Calculated properties

crystal & symmetry & system & experiment & functional & remark & largest local spin magnetic moment μ$_{spin}$ [Bohr magnetons] \\
\hline
B2 HfCo & - & at 4 GPa & - & GGA-PBE & not the ground state; doubtful & 0.795 \\
Mn$_{2}$P$_{2}$S$_{3}$Se$_{3}$ & R3 & +3% isotropic strain within the (0001) plane & unstrained MnPS1.5Se1.5 (alloy, layered rhombohedral, MnPSe3 type, R-3): ordered moment 4.37 μB (for Mn, 15 K, neutron magnetic PDF) & GGA-PBE & - & 4.119 \\